Computed values

Q: What does PET-MAD-S 1.6 (machine-learned potential) give for NaMgAs [P4/nmm]?
A: The Hill shear modulus is 24.55 GPa, the Hill Young's modulus E_H is 60.36 GPa, the C11 is 87.74 GPa, the C12 is 4.83 GPa, the C13 is 18.56 GPa and the C33 is 74.95 GPa.

Task: estimate the rigid-ion Morse (force field) result for ZrGeO4 [P2/c].
Answer: Hill shear modulus 59.68 GPa, Hill Young's modulus E_H 163.2 GPa, ν_H 0.367, aggregate compressional wave velocity V_P 7.419 km/s, transverse acoustic velocity v_T in polycrystalline form 3.399 km/s and elastic Debye temperature θ_D 495.3 K

Task: estimate the CHGNet 0.3.0 (machine-learned potential) result for ScAl2 [Fd-3m] (in the DyAl2 lattice).
Answer: Hill shear modulus 3.41 GPa, Hill Young's modulus E_H 9.97 GPa, C11 49.19 GPa, C12 44.29 GPa, C44 4.25 GPa and ν_H 0.464

Q: What does SevenNet-l3i5 (machine-learned potential) give for Ta2Nb2CN3 [P-6m2]?
A: The Hill shear modulus is 119.7 GPa, the Hill Young's modulus E_H is 319.6 GPa, the C11 is 452.0 GPa, the C12 is 213.2 GPa, the C13 is 277.6 GPa and the C33 is 477.4 GPa.

Task: estimate the PBEsol result for Sn3Ge5 [P-43m].
Answer: Hill shear modulus 33.69 GPa, Hill Young's modulus E_H 84.22 GPa, C11 88.49 GPa, C12 39.93 GPa, C44 41.95 GPa and ν_H 0.250

Q: What does MACE-MPA-0 (machine-learned potential) give for TaCo3 [Pm-3m] (in the TaRu3 lattice)?
A: The Hill shear modulus is 50.28 GPa, the Hill Young's modulus E_H is 120.2 GPa, the C11 is 118.7 GPa, the C12 is 39.27 GPa, the C44 is 58.90 GPa and the ν_H is 0.195.

Q: What does MACE-MPA-0 (machine-learned potential) give for Ga2AlAs3 [Imm2]?
A: The Hill shear modulus is 34.10 GPa and the Hill Young's modulus E_H is 88.21 GPa.

Task: estimate the GFN1-xTB (tight binding) result for In3AlP4 [P3m1].
Answer: Hill shear modulus 26.75 GPa, Hill Young's modulus E_H 70.95 GPa, C11 104.5 GPa, C12 50.52 GPa, C13 42.59 GPa and C33 132.5 GPa

Task: estimate the PBE result for B2AsSb [P-4m2].
Answer: Hill shear modulus 100.6 GPa, Hill Young's modulus E_H 232.4 GPa, C11 256.5 GPa, C12 18.25 GPa and C13 59.55 GPa

Task: estimate the PET-MAD-S 1.6 (machine-learned potential) result for Hg4S3Se [P3m1].
Answer: Hill shear modulus 12.93 GPa, Hill Young's modulus E_H 35.80 GPa, C11 69.68 GPa, C12 45.91 GPa, C13 37.76 GPa and C33 82.12 GPa

Q: What does PET-MAD-S 1.6 (machine-learned potential) give for TiSn3S8 [R-3m]?
A: The Hill shear modulus is 28.06 GPa, the Hill Young's modulus E_H is 70.17 GPa, the C11 is 87.72 GPa, the C12 is 28.94 GPa, the C13 is 23.00 GPa and the C33 is 96.34 GPa.

Q: What does PET-OMAD-S (machine-learned potential) give for alpha-Sn [Fd-3m]?
A: The Hill shear modulus is 18.45 GPa, the Hill Young's modulus E_H is 48.27 GPa, the C11 is 57.80 GPa, the C12 is 33.85 GPa, the C44 is 24.66 GPa and the ν_H is 0.308.
Experiment gives it a C11 of 69 GPa (cubic, single crystal), a C12 of 29.3 GPa (inelastic neutron scattering) and a C44 of 36.2 GPa (semiconducting form). Experiment gives Sn (I41/amd) a Young's modulus of 44.3 GPa (298 K, commercially pure) and a Poisson's ratio of 0.34 (polycrystal, rolled). Experiment gives Sn (β, I41/amd) a shear modulus of 18.4 GPa (293 K).